r2SCAN gives RhCu11 [C2/m, #12] a shear modulus of 54.8 GPa, a Young's modulus of 149 GPa, a Poisson coefficient of 0.36, a mass density of 9.50 g/cm³, a B of 171 GPa and a Ranganathan–Ostoja-Starzewski anisotropy index of 2.3.
r2SCAN predicts that Sr2CaPN [P4/mmm, #123] has a shear modulus of 47.0 GPa, a Young's modulus of 111 GPa, a Poisson coefficient of 0.18, a mass density of 3.58 g/cm³, a B of 58.0 GPa and a Ranganathan–Ostoja-Starzewski anisotropy index of 0.20.
r2SCAN predicts that NaSi [C2/c, #15] has a shear modulus of 11.2 GPa, a Young's modulus of 28.3 GPa, a Poisson coefficient of 0.27, a mass density of 1.79 g/cm³, a B of 17.8 GPa and a Ranganathan–Ostoja-Starzewski anisotropy index of 2.1. As measured, it has a bulk modulus of 24 GPa (powder, Murnaghan equation of state).
r2SCAN predicts that Sr2MgAl7 [P-4m2] has a shear modulus of 38.4 GPa, a Young's modulus of 93.3 GPa, a Poisson coefficient of 0.21, a mass density of 2.82 g/cm³, a B of 54.1 GPa and a Ranganathan–Ostoja-Starzewski anisotropy index of 0.15.